First-principles data

| crystal | space group | theory | r2SCAN gap without SOC [eV] | measured |
|---|---|---|---|---|
| triclinic C₁₂H₁₁N₃OS | P1̄ | r2SCAN meta-GGA | 2.44 | - |
| monoclinic Sn₂SeBrCl | P2/c | r2SCAN meta-GGA | 1.09 | - |
| MgGeSiO5 | C2/c | r2SCAN meta-GGA | 4.43 | - |
| Na2ZnSi2O6 | C2/c | r2SCAN meta-GGA | 4.29 | - |
| monoclinic Al₂GaInO₆ | C2/c | r2SCAN meta-GGA | 2.48 | - |
| monoclinic Ba₂Sb₃ | P2₁/c | r2SCAN meta-GGA | 0.54 | - |
| C20H22N2O10S2Zn | C2/m | r2SCAN meta-GGA | 2.93 | - |
| monoclinic InTa₃P₆O₂₄ | Pc | r2SCAN meta-GGA | 4.31 | - |
| tetragonal H₂S | I4₁/acd | r2SCAN meta-GGA | 3.55 | - |
| tetragonal perovskite SnTiO₃ | P4mm | r2SCAN meta-GGA | 1.25 | SnTiO3 (R-3): band gap 1.82 eV (powder, diffuse reflectance) |
| monoclinic C₆H₄N₂O₂S₃ | P2₁/c | r2SCAN meta-GGA | 3.35 | - |
| trigonal Pt₂Se₃S | P3̄m1 | r2SCAN meta-GGA | 0.09 | - |
| triclinic AcB₂O₄Br | P1̄ | r2SCAN meta-GGA | 5.28 | - |
| orthorhombic ZnCd₂Te₂Se | Cmc2₁ | r2SCAN meta-GGA | 1.36 | - |
| TlGeIO6 | P312 | r2SCAN meta-GGA | 2.26 | - |
| orthorhombic AgBaLiS₂ | Cmme | r2SCAN meta-GGA | 1.67 | - |
| hexagonal TcRaH₉ | P6₃/mmc | r2SCAN meta-GGA | 4.14 | - |
| triclinic Cu₆La₄CaS₁₀ | P1̄ | r2SCAN meta-GGA | 1.79 | - |
| rhombohedral HfTl₂Te₃O₁₂ | R3̄m | r2SCAN meta-GGA | 2.53 | - |
| tetragonal Tl₃SbBr₆ | P4₂/m | r2SCAN meta-GGA | 2.32 | - |
| monoclinic Pt₂SrS₄ | P2₁/m | r2SCAN meta-GGA | 1.33 | - |
| monoclinic SnCd₂K₂Te₄ | C2/m | r2SCAN meta-GGA | 1.18 | - |
| C5H4CuNS | C2/c | r2SCAN meta-GGA | 1.80 | - |
| spinel MgSc2Se4 | Fd-3m | r2SCAN meta-GGA | 1.53 | optical gap 2.3 eV (a weak edge, below a stronger one near 2.8 eV, at 295 K, from a Tauc plot of absorption, on a powder) |
| orthorhombic LuSAt | Pmmn | r2SCAN meta-GGA | 2.51 | - |
| trigonal Sn₂NaRbAs₂ | P3m1 | r2SCAN meta-GGA | 0.68 | - |
| Rb2PtH6 | Fm-3m | r2SCAN meta-GGA | 4.41 | - |
| monoclinic ZrSe₂I₂ | C2/m | r2SCAN meta-GGA | 1.39 | - |
| tetragonal In₂KRbTe₄ | I422 | r2SCAN meta-GGA | 1.38 | - |
| orthorhombic Ru₂Ge₃ | Pbcn | r2SCAN meta-GGA | 0.53 | band gap 0.52 eV (low-temperature, thermal gap) |
| LaGaTiO5 | C2/c | r2SCAN meta-GGA | 3.35 | - |
| triclinic C₂₀H₂₆N₁₀O₁₄ | P1̄ | r2SCAN meta-GGA | 2.19 | - |